Simulation summary

Q: What does optB88-vdW give for tetragonal uranium tetraboride (P4/mbm, no. 127)?
A: The atomic volume is 10 Å³ per atom.
In the lab, it shows a volume of 9.96 Å³/atom (diffraction).

Q: What does MS2 give for face-centered cubic platinum?
A: The a-axis lattice constant is 3.907 Å.
As measured, it has a = 3.923 Å (cubic, 300 K).

Task: estimate the r²SCAN, corrected for spin-orbit coupling result for CsCl-type thallium(I) iodide.
Answer: formation energy from the elements -0.6 eV atom⁻¹
Experimentally, TlI (Cmcm) has a formation enthalpy of -123.8 kJ/mol (298 K).

Task: estimate the BEEF-vdW result for Ru3Sn7 (Im-3m).
Answer: formation energy from the elements -0.1 eV atom⁻¹

Task: estimate the PBEsol, Reuss's bound at 300 K, on the crystal relaxed again in that result for MoB-type tungsten monoboride.
Answer: incompressibility 350 GPa
When it is measured, the bulk modulus is 381 GPa (powder, radial X-ray diffraction in a diamond anvil cell to 36 GPa).

Task: estimate the vdW-DF2 result for delta-yttrium(III) sulfide.
Answer: a-axis lattice constant 10.361 Å, b 4.109 Å, length of lattice vector c 18.101 Å and lattice angle β 98.59 deg

Q: What does HSE06 give for orthorhombic BaTm₂CuO₅ (Pnma, no. 62) (remark: 4f levels left out)?
A: The computed energy gap is 3.8 eV.

Q: What does r²SCAN give for B2 LuIr (Pm3̄m, no. 221)?
A: The formation energy from the elements is -1.0 eV atom⁻¹.
Measurements on it find a formation enthalpy of -171 kJ/mol (298 K, high temperature calorimetry).